Computed values

In₂GaP₃ (P3m1, no. 156), biaxial ε∥ = -2.25%, (0001) plane; LDA; calculated electronic band gap: 0.44 eV
MnP (Cmcm); HSE06; calculated electronic band gap: 0.00 eV; vs measured: MnP (Pnma): band gap 0 eV (a metal, no gap)
HfPt₃ (Pm3̄m, no. 221), in the VPt₃ lattice; HSE06; calculated electronic band gap: 0.00 eV
Mg2HgZn2Te5 (R3m), +6.75% shear strain between [0001] and [11-20]; MVS; calculated electronic band gap: 2.13 eV
Cs₂MoOF₅ (I4mm, no. 107), biaxial ε∥ = -3.6%, (001) plane; PBEsol; calculated electronic band gap: 0.92 eV
Zr₂NbC₂N (P3̄m1, no. 164); HSE06; calculated electronic band gap: 0.00 eV
ilmenite-type MgGeO3 (R-3), -3% biaxial strain in the (10-10) plane; PBEsol; calculated electronic band gap: 4.13 eV; vs measured: unstrained MgGeO3 (Pbca): optical gap 5.68 eV (polycrystal, 295 K, diffuse reflectance)
BaCuAg (Amm2); HSE06; calculated electronic band gap: 0.00 eV
HfMoSn₂S₈ (C2/m, no. 12), external pressure of 1 GPa; HSE03; calculated electronic band gap: 0.00 eV
Pb₂In₂O₅ (P4/mmm, no. 123), in the Ba₂In₂O₅ lattice; DD-PBE0+SOC; calculated electronic band gap: 1.65 eV
ordered Si₀.₈₇₅Sn₀.₁₂₅ (I4̄2m, no. 121); TASK; calculated electronic band gap: 0.81 eV
PbHg₃S₄ (I4̄2m, no. 121); r2SCAN0; calculated electronic band gap: 2.35 eV